DFT results

compound, space group, case, theory, remark, result, measured
FeSeS, P21212, 2 + 2 superlattice, GGA-PBE, -, volume 15 Å³/atom, -
Ni3Sn2Bi2, #8, -, DFT-LDA, doubtful: it includes the strain energy of another functional's geometry, formation energy -0.1 eV/atom, -
Zr2HfTaGe4, #47, 1:1 superlattice, MS2, -, calculated band gap 0.0 eV, -
InBiPBr, -, "nanosheet, parallel bilayer, Bi-on-Br stacking", PBE+D3(BJ), -, binding energy of the two layers 0.297 J/m², -
SnGeS2Se2, #156, 1:1 superlattice, PBE+D3(BJ), -, formation energy -0.3 eV/atom, -
NiPtPd2Si4, #2, 2:2 superlattice, MACE-MPA-0 (machine-learned potential), -, volume 14 Å³/atom, -
Mo2Ni2Cu2AlIr, #47, 1:1 superlattice, GGA-PBE, -, formation energy 0.0 eV/atom, -
NbWRe2P4, #25, 1:1 superlattice, GGA-PBEsol, -, mean distance from Nb to its 6 nearest neighbours 2.468 Å, -
AuBiPCl, #160, -, DFT-LDA, doubtful: it includes the strain energy of another functional's geometry, formation energy -0.1 eV/atom, -
Cs2Na2TeS, #99, 1:1 superlattice, GGA-PBEsol, -, hole mass (harmonic mean over directions) 1.072 m_e, -
GaAlN2, P3m1, -, DFT-LDA, -, calculated band gap 3.1 eV, -
HfTiZr2N4, #187, 2:2 superlattice, GGA-PBE, -, density 8.448 g/cm³; mean distance to the nearest neighbour 2.239 Å; lattice constant a 3.127 Å; lattice constant c 21.57 Å; mean distance from Hf to its 6 nearest neighbours 2.258 Å; mean distance from Ti to its 6 nearest neighbours 2.202 Å, -
rock-salt AgCl, Fm-3m, -, PET-MAD-S 1.6+D3(BJ) (machine-learned potential), -, volume 21 Å³/atom, volume = 21.33 Å³/atom (diffraction)
WS2, -, "sheet, two layers, turned 180°, S over W", GGA-PBE, -, calculated band gap 1.4 eV, -
GaSe (gallium(II) selenide), -, "nanosheet, 180°-twisted bilayer with Se in the hollow position", PBE+D3(BJ), -, lattice constant a 3.773 Å; mean distance to the nearest neighbour 2.462 Å; height between the outermost atoms 12.72 Å; spacing of the two layers' centres 7.909 Å, -
Hf2N2IBr, -, nanosheet, PET-MAD-S 1.6+D3(BJ) (machine-learned potential), -, formation energy -1.9 eV/atom, -
La3Lu, #44, -, MACE-MPA-0 (machine-learned potential), -, elastic Debye temperature 135.6 K, -
Ta2NbVC4, #187, 1:1 superlattice, GGA-PBE, -, density of states within about 0.4 eV of the Fermi level 0.739 states/eV per atom; spin polarisation near the Fermi level 2.82 %; largest spin moment on one atom 0.646 μB, -
zinc-blende aluminium phosphide, -, -, PBE+D3, -, electron effective mass 0.32 m_e, -
FeCoB2, #31, -, DFT-LDA, -, magnetic moment 0.3 μB/atom, -
NbS2 (niobium disulphide), -, "nanosheet, 180°-twisted bilayer, S-on-Nb stacking", r²SCAN, -, density of states within about 0.2 eV of the Fermi level 0.625 states/eV per atom, -
Ba2TaSnO6, #123, -, AM05, -, density of states within about 0.4 eV of the Fermi level 0.148 states/eV per atom, -
Hg2Zn2SeSTe2, #156, 1:1 superlattice, Stillinger-Weber (force field), -, bulk modulus 58 GPa, -
CuAu-type InGaP2, -, -, GFN1-xTB (tight binding), -, volume 24 Å³/atom, -